DFT results

- CaNi (R3̄m): r²SCAN volume 25 Å³ per atom
- RaSrAuSi3 (Fmmm): r²SCAN volume 26 Å³ per atom
- TiMoN2 (P-6m2): HSE06 volume 10 Å³ per atom
- ZrSiSe (P4/nmm): r²SCAN volume 19 Å³ per atom [observed: volume = 18.30 Å³/atom (diffraction)]
- HoMoO₄Br (C2/m): r2SCAN+rVV10 volume 17 Å³ per atom
- Ti3O (P312): r²SCAN volume 14 Å³ per atom [observed: Ti3O (P-31c): volume = 13.72 Å³/atom (diffraction)]
- Fe7Al (I4/mmm): r²SCAN volume 12 Å³ per atom
- InGaS3 (P61): r2SCAN+rVV10 volume 23 Å³ per atom
- Ag2MgSiS4 (Pmn21): r²SCAN volume 22 Å³ per atom
- YCuAs₂ (P4/nmm): r²SCAN volume 19 Å³ per atom [observed: volume = 18.67 Å³/atom (293 K, diffraction)]
- SrIn2 (P63/mmc): r2SCAN+rVV10 volume 29 Å³ per atom
- Hf₄CO (P2₁/c): r²SCAN volume 16 Å³ per atom
- Ac₂InTe (P4/mmm): r²SCAN volume 39 Å³ per atom
- Li₄NiFe₃(PO₄)₄ (Pm): r2SCAN+U volume 10 Å³ per atom
- RbAu₂Sb₂ (C2/m): r2SCAN+rVV10 volume 27 Å³ per atom
- La₂Zn₅In (Amm2): PBEsol volume 20 Å³ per atom
- ordered Ta₀.₅Nb₀.₅C (P6₃/mmc): r²SCAN volume 11 Å³ per atom
- ordered ZnSe₀.₂₅S₀.₇₅ (P4̄3m): r²SCAN volume 20 Å³ per atom
- pyrophyllite dehydroxylate (Al₂Si₄O₁₁): r2SCAN+rVV10 volume 13 Å³ per atom [observed: volume = 13.06 Å³/atom (diffraction)]
- Co₉Si₄B₂ (I4̄2m): r²SCAN volume 10 Å³ per atom
- Nb₃₆IrSi₂₃ (Pmm2): r²SCAN volume 16 Å³ per atom
- NaCr3O8 (C2/m): HSE06 volume 13 Å³ per atom
- Ho₂Rh₃Ga₅ (Ibam): r²SCAN volume 17 Å³ per atom
- Li₂CdGeO₄ (Pmn2₁): r²SCAN volume 12 Å³ per atom [observed: volume = 11.65 Å³/atom (diffraction)]
- Sc2Ni8Al2H (C2), no spin: r²SCAN volume 12 Å³ per atom
- CaCuGe₃ (Cmmm): r²SCAN volume 19 Å³ per atom
- Y2In3 (P4/mbm): r²SCAN volume 27 Å³ per atom
- Dy₂Rh₂In (Immm): r²SCAN volume 21 Å³ per atom
- epsilon-AuSn₂: r²SCAN volume 25 Å³ per atom [observed: volume = 23.72 Å³/atom (diffraction)]
- δ-WC, spin-paired calculation: r²SCAN volume 10 Å³ per atom [observed: WC (P-6m2): volume = 10.32 Å³/atom (diffraction)]
- Y₁₁WF₃₆ (P1): r²SCAN volume 11 Å³ per atom
- trigonal LaSc₃(BO₃)₄: r²SCAN volume 11 Å³ per atom [observed: LaSc3(BO3)4 (Cc): volume = 11.10 Å³/atom (diffraction)]